Calculated properties

rock-salt CaO (Fm-3m), at 3 GPa
functional: r2SCAN meta-GGA
volume per atom: 13.6 Å3/atom
measured: CaO (Fm-3m) at ambient pressure: volume 13.95 Å³/atom (298 K, diffraction)

trigonal Hg₂SeTe (P3m1)
functional: Stillinger-Weber (force field)
volume per atom: 30.8 Å3/atom